Li4MgZnO4 (P-3m1) was studied in r2SCAN meta-GGA, where its magnetic moment equals 0.00 μB/atom.

KVO₂(OH)₂ (P2₁2₁2₁) was studied in r2SCAN meta-GGA, where its magnetic moment equals 0.00 μB/atom.

Experimentally, NaGdS2 (R-3m) has a saturation moment per atom of 1.8 μB (powder, 0.5 K, SQUID magnetometry). Within DFT (PBEsol), NaGdS₂ (R3̄m) is found to have a magnetic moment of 0.00 μB/atom.

brannerite-type ThTi₂O₆ was studied in r2SCAN meta-GGA, where its magnetic moment equals 0.00 μB/atom.

BaZnCl₄ (Pnna) was studied in r2SCAN meta-GGA, where its magnetic moment equals 0.00 μB/atom.

CaZrV₂O₈ (I4̄m2) was studied in r2SCAN meta-GGA, where its magnetic moment equals 0.00 μB/atom.

Within r2SCAN+rVV10, Cs₂PdPt (Amm2) is found to have a magnetic moment of 0.00 μB/atom.

CsNO2 (P3121) was studied in r2SCAN meta-GGA, where its magnetic moment equals 0.00 μB/atom.

CdZnSiS4 (I-4) was studied in DFT (PBEsol), where its magnetic moment equals 0.00 μB/atom.

Sr₃Zn₂O₄Cl₂ (I4/mmm) was studied in r2SCAN meta-GGA, where its magnetic moment equals 0.00 μB/atom.

Within r2SCAN meta-GGA, AcGaSi (Cmcm) is found to have a magnetic moment of 0.00 μB/atom.

BaRuSi (P4/nmm) was studied in DFT (PBE), where its magnetic moment equals 0.00 μB/atom.